DFT results

Ga4Ta2ScYAs4 (space group C222), v_As^{0} center (14-fold site), 24-atom supercell, referenced to the pure elements / PET-MAD-S 1.6 (machine-learned potential) / defect formation enthalpy ΔHf: 1.69 eV
CaMgZn4As4 (space group P-1), neutral Cu interstitial, 30-atom cell / r²SCAN / computed widest band gap in the vicinity of the Fermi level: 0.282 eV / computed energy of the lowest unoccupied state relative to the highest occupied state: 0.000 eV
CrSeTe (space group P3m1), 2D form, 3 monolayers / r²SCAN / computed band gap: 0.00 eV
ordered PbSe0.5Te0.5 (space group R-3m) / HSE06@PBE / computed smallest valence-to-conduction band gap at the same k-point: 0.955 eV; vs lab value: PbSe0.5Te0.5 (alloy, Fm-3m): band gap = 0.3 eV (300 K, optical gap)
ZnRhIrGe (space group F-43m) / PET-OMat-S (machine-learned potential) / K0: 192 GPa
Al6Ni2IrRu3 (space group P4mm) / GGA-PBE (remark: doubtful: the average over energy may be far from the value at the Fermi level itself, and can even change the other way) / electronic density of states near the Fermi level (within about 0.4 eV): 0.376 states/eV per atom
ordered BaSe0.25S0.75 (space group Pm-3m) / GGA-PBE / ΔHf: -2.10 eV atom⁻¹
(100)-oriented ZrHfSr2O6 surface (space group I4/m), 8.7 Å slab / GGA-PBE / electron affinity: 2.22 eV
rhombohedral graphite (carbon), v_C^{0} center, 32-atom host supercell / rev-vdW-DF2 / mean radial shift ⟨Δr⟩ of the defect's first neighbours (negative if inward): 0.029 Å / max. displacement of host atoms: 0.029 Å
CrBr2Cl, 2D form / GGA-PBEsol / largest atomic spin magnetic moment: 2.875 μB
HfMgB4 (space group Pmmm), Cd_Mg center, substitution level 1/4 / LDA / electronic density of states near the Fermi level (within about 0.4 eV): 0.205 states/eV per atom
ruthenium monophosphide (RuP) (space group Pnma), (100) surface, 5.5 Å slab / GGA-PBEsol / surface formation energy: 2.54 J/m^2
CO2 (space group P3121) / GGA-PBE / mean atomic volume: 7.4 Å³ per atom; vs lab value: CO2 (Pa-3): volume = 14.82 Å³/atom (150 K, diffraction)
(100)-oriented Al3Cu4 surface (space group C2/m), 4.2 Å slab / PET-OMAD-S (machine-learned potential) / surface formation energy: 1.60 J/m^2
LuScSi2O7 (space group C2) / GGA-PBEsol / hole effective mass (harmonic mean over directions): 3.068 mₑ / shear modulus (VRH average): 67.89 GPa / E_Hill: 178.1 GPa / max. Γ phonon freq. (computed cell): 1087 cm⁻¹ / alloy formation enthalpy from the C2/m parent compounds Sc2Si2O7 and Lu2Si2O7: 0.714 meV atom⁻¹ / Poisson's ratio from the Hill-averaged bulk and shear moduli: 0.311
(010)-oriented Se2SiO6 surface (space group P2_1/c), 6.5 Å slab / GGA-PBEsol / computed smallest valence-to-conduction band gap at the same k-point: 2.543 eV